## Zr(SeO3)F2 (Pnma)
r2SCAN results
volume: 14.2 Å³/atom

## Cs2AgBiCl6 double perovskite (Fm-3m)
HSE06+D3 results
volume: 30.7 Å³/atom
experiment: volume 31.43 Å³/atom (293 K, diffraction)

## rhombohedral Sr$_2$La$_2$P$_3$H (No. 166)
HSE06 results
volume: 27.1 Å³/atom

## monoclinic NaPb$_2$Sn$_2$ (No. 12)
r²SCAN+rVV10 results
volume: 28.6 Å³/atom